Calculated properties

HSE06+BSE predicts that t-HfO₂ (P = 2.5 GPa) has a refractive index at 589 nm with excitons of 2.298. In the lab, HfO2 (phase not stated) at ambient pressure shows a refractive index of 1.95 (infrared).

G0W0+BSE gives monoclinic AlBN₂ in Pc a refractive index at 589 nm with excitons of 2.226.

HSE06+BSE gives AlN a refractive index at 589 nm with excitons of 2.175. Experimentally, AlN (P63mc) has a refractive index of 2.2 (wurtzite, 300 K).

HSE06+BSE gives rhombohedral MgGeN₂ in R3̄m (-2% biaxial strain parallel to (101̄0)) a refractive index at 589 nm with excitons of 2.460.

HSE06+BSE gives orthorhombic ordered Ba₀.₅Ca₀.₅I₂ in Cmmm a refractive index at 589 nm with excitons of 2.089.

HSE06+BSE predicts that tetragonal MgZnSSe in P4̄m2 has a refractive index at 589 nm with excitons of 2.494.

HSE06+BSE predicts that rhombohedral LaAlO3 in R-3c (-1.5% biaxial strain in the (0001) plane) has a refractive index at 589 nm with excitons of 2.158. In the lab, unstrained LaAlO3 (R-3c) shows a refractive index of 2 (at 1240 nm, spectroscopic ellipsometry).

HSE06+BSE gives beta-MgCl2 in P-3m1 a refractive index at 589 nm with excitons of 1.876. In the lab, MgCl2 (hexagonal) shows a refractive index of 1.59 (at 589 nm, lower of two listed values).

HSE06+BSE predicts that trigonal GaAl₅N₆ in P31m has a refractive index at 589 nm with excitons of 2.222.

HSE06+BSE predicts that rhombohedral AgAlS₂ in R3̄m has a refractive index at 589 nm with excitons of 2.920. Measurements on AgAlS2 (chalcopyrite, I-42d) find a refractive index of 2.3.

G0W0+BSE predicts that monoclinic BaSiP₂O₈ in C2/m has a refractive index at 589 nm with excitons of 1.677.

G0W0+BSE gives tetragonal Sr₂ZnS₂F₂ in P4̄m2 a refractive index at 589 nm with excitons of 2.092.

HSE06+BSE predicts that SrAlInSnO6 in R3 (-1% biaxial strain in the (11-20) plane) has a refractive index at 589 nm with excitons of 1.947.

HSE06+BSE predicts that monoclinic Li₂Al₂Se₃Te in C2 has a refractive index at 589 nm with excitons of 2.558.

HSE06+BSE predicts that chlorargyrite (AgCl) (remark: doubtful: the pseudopotential, basis or grid may have caused an error) has a refractive index at 589 nm with excitons of 2.416. Measurements on it find a refractive index of 2.071 (chlorargyrite, at 589 nm).

G0W0+BSE gives Sr4HfGe3O12 in P-1 (on the lattice of Ca4HfGe3O12) a refractive index at 589 nm with excitons of 1.940.

HSE06+BSE predicts that Pb2ScNbO6 in R-3 has a refractive index at 589 nm with excitons of 2.673.

HSE06+BSE gives orthorhombic MgZn₂O₃ in Cmc2₁ a refractive index at 589 nm with excitons of 2.036.

HSE06+BSE gives orthorhombic YAl₂GaN₄ in Pmm2 a refractive index at 589 nm with excitons of 2.486.

HSE06+BSE gives spinel ZnGa2O4 in Fd-3m (at 1.5 GPa) a refractive index at 589 nm with excitons of 1.963. In experiments on ZnGa2O4 (spinel, Fd-3m) at ambient pressure, the refractive index is 1.936 (single crystal, at 800 nm, ellipsometry).

HSE06+BSE predicts that rhombohedral BeZnSe₂ in R3m (+2% [0001] uniaxial strain) has a refractive index at 589 nm with excitons of 2.742.

HSE06+BSE predicts that cubic Ba₂ZrSnO₆ in Fm3̄m has a refractive index at 589 nm with excitons of 2.102.

HSE06+BSE predicts that trigonal GaAl₂N₃ in P3̄m1 (P = 4 GPa) has a refractive index at 589 nm with excitons of 2.427. In experiments on GaAl2N3 (alloy, P63mc), the refractive index is 2.211 (film, along c, prism coupling at 632.8 nm).

HSE06+BSE gives orthorhombic B₂S₃ in Cmc2₁ a refractive index at 589 nm with excitons of 2.784.

HSE06+BSE gives N2H8AtCl in F-43m (at 3 GPa) a refractive index at 589 nm with excitons of 2.005.

HSE06+BSE gives monoclinic PbCl₂ in P2₁/m ((100) biaxial strain, ε∥ = +1.5%, ε⊥ = 0) a refractive index at 589 nm with excitons of 2.360. Experimentally, unstrained PbCl2 (Pnma) has a refractive index of 2.217 (293 K).

HSE06+BSE gives titanite-type CaGe₂O₅ in C2/c (+2% biaxial strain parallel to (001)) a refractive index at 589 nm with excitons of 1.914.

HSE06+BSE gives triclinic Ge₄S₇O in P1 a refractive index at 589 nm with excitons of 2.637.

HSE06+BSE gives tetragonal ordered Mg₀.₇₅Zn₀.₂₅O in P4/mmm (-4.5% strain along [100], no Poisson relaxation) a refractive index at 589 nm with excitons of 1.918.

HSE06+BSE gives monoclinic Ca₅B₃O₉F in Cm a refractive index at 589 nm with excitons of 1.751.

HSE06+BSE gives BN in F-43m (+1.5% shear strain between [110] and [001]) a refractive index at 589 nm with excitons of 2.243. As measured, unstrained BN (cubic, F-43m) has a refractive index of 2.12.

HSE06+BSE gives orthorhombic ordered Mg₀.₅Zn₀.₅O in Pmn2₁ (+0.8% biaxial strain parallel to (001)) a refractive index at 589 nm with excitons of 1.927.